Calculated properties

Task: estimate the SG4 result for V$_{2}$CGe MAX phase.
Answer: mean atomic volume 11.5 Å³/atom

Task: estimate the DFT (PBEsol) result for AuInTe$_{4}$ (space group C2/m) (+1.5% biaxial strain in the (001) plane).
Answer: mean atomic volume 28.1 Å³/atom

Task: estimate the SevenNet-l3i5 (machine-learned potential) result for LaPdAs (space group I4$_{1}$md).
Answer: mean atomic volume 23.1 Å³/atom

Task: estimate the r²SCAN0+SOC result for Ga$_{5}$NPAs$_{3}$ (space group Cm).
Answer: mean atomic volume 19.2 Å³/atom

Task: estimate the LAK result for Hf$_{2}$NiGa$_{3}$ (space group R$\bar{3}$m).
Answer: mean atomic volume 16.3 Å³/atom

Q: What does r2SCAN meta-GGA give for CdMgSTe (space group Pmm2) (-0.75% biaxial strain in the (100) plane)?
A: The mean atomic volume is 28.6 Å³/atom.

Q: What does LAK give for AuSb (space group P6$_{3}$/mmc)?
A: The mean atomic volume is 25.5 Å³/atom.

Task: estimate the DFT (PBEsol) result for CsVSe$_{3}$ (space group C222$_{1}$).
Answer: mean atomic volume 27.3 Å³/atom

Task: estimate the r2SCAN meta-GGA result for B$_{3}$Al$_{2}$As$_{4}$Sb (space group R3m).
Answer: mean atomic volume 18.2 Å³/atom

Q: What does DFT (PBEsol) give for Hf$_{3}$NbCN$_{3}$ (space group I4mm)?
A: The mean atomic volume is 11.4 Å³/atom.

Task: estimate the DFT-LDA result for Cu$_{5}$In (space group C2/m).
Answer: mean atomic volume 12.4 Å³/atom

Q: What does r²SCAN+D3(BJ)-ATM give for Ca$_{2}$In$_{2}$S$_{5}$ (space group P$\bar{3}$m1) (-1.6% biaxial strain in the (0001) plane)?
A: The mean atomic volume is 24.5 Å³/atom.

Task: estimate the PET-OMAD-S+D3(BJ) (machine-learned potential) result for 21R-silicon carbide (space group R3m) (+1.2% uniaxial strain along [1-100]).
Answer: mean atomic volume 10.2 Å³/atom
In the lab, unstrained SiC (P3m1) shows a volume of 10.35 Å³/atom (diffraction).

Task: estimate the HISS+SOC result for Ag2LiAsTeSe3 (space group P1).
Answer: mean atomic volume 26.4 Å³/atom

Q: What does r2SCAN meta-GGA give for Cs$_{2}$MgI$_{2}$Br$_{2}$ (space group I4/mmm)?
A: The mean atomic volume is 40.7 Å³/atom.

Task: estimate the DFT-LDA result for β-yttrium trialuminide.
Answer: mean atomic volume 18.5 Å³/atom

Q: What does HSEsol give for MgHf4Zn (space group P4/mmm)?
A: The mean atomic volume is 20.8 Å³/atom.

Q: What does r²SCAN+rVV10 give for GST124 (GeSb$_{2}$Te$_{4}$) (space group R3m) (+1% uniaxial strain along [11-20])?
A: The mean atomic volume is 31.6 Å³/atom.

Task: estimate the DFT (PBEsol) result for Hg$_{4}$SSe$_{3}$ (space group P3m1) (remark: doubtful: two programs disagree under PBEsol).
Answer: mean atomic volume 28.0 Å³/atom

Q: What does GFN1-xTB (tight binding) give for CuPt-ordered GaAlAs$_{2}$?
A: The mean atomic volume is 22.8 Å³/atom.

Task: estimate the DFT (PBEsol) result for cadmium orthosilicate (Cd$_{2}$SiO$_{4}$) (space group I$\bar{4}$2m).
Answer: mean atomic volume 15.2 Å³/atom

Q: What does optB88-vdW give for LaCo (space group R$\bar{3}$m)?
A: The mean atomic volume is 24.5 Å³/atom.

Q: What does r2SCAN meta-GGA give for Sr$_{2}$HgGe (space group I4/mmm)?
A: The mean atomic volume is 29.7 Å³/atom.

Task: estimate the PET-OMAD-S (machine-learned potential) result for Ba2Sr3Pd (space group Immm) (-1.6% biaxial strain in the (001) plane).
Answer: mean atomic volume 46.3 Å³/atom

Task: estimate the B3LYP+SOC result for Cu8SF6 (space group R-3) (remark: doubtful: it relaxed to a cell whose proportions differ from the given one's by over 8%).
Answer: mean atomic volume 13.7 Å³/atom

Task: estimate the r²SCAN+rVV10 result for La$_{2}$Co$_{4}$SbAs$_{3}$ (space group Amm2).
Answer: mean atomic volume 17.8 Å³/atom

Q: What does r2SCAN meta-GGA give for KRbBi$_{2}$S$_{4}$ (space group C2)?
A: The mean atomic volume is 31.9 Å³/atom.

Task: estimate the r2SCAN meta-GGA result for beta-beryllia (-0.5% uniaxial strain along [001]).
Answer: mean atomic volume 7.1 Å³/atom
Measurements on unstrained BeO (P42/mnm) find a volume of 6.97 Å³/atom (diffraction).

Q: What does DFT-LDA give for AgNCO (space group P21/m) (-4.5% uniaxial strain along [100]) (remark: doubtful: it relaxed to a cell whose proportions differ from the given one's by over 8%)?
A: The mean atomic volume is 13.0 Å³/atom.
Experimentally, unstrained AgNCO (P21/m) has a volume of 14.89 Å³/atom (diffraction).

Task: estimate the r2SCAN meta-GGA result for WP (space group I41md).
Answer: mean atomic volume 14.5 Å³/atom
When WP (Pnma) is measured, the volume is 14.39 Å³/atom (diffraction).

Task: estimate the r2SCAN meta-GGA result for hcp rhodium metal (space group P6$_{3}$/mmc) (at 8 GPa).
Answer: mean atomic volume 13.4 Å³/atom
In the lab, Rh (Fm-3m) at ambient pressure shows a volume of 13.75 Å³/atom (diffraction).

Q: What does GFN1-xTB (tight binding) give for Si6SnC2Ge3 (space group Fmm2)?
A: The mean atomic volume is 19.6 Å³/atom.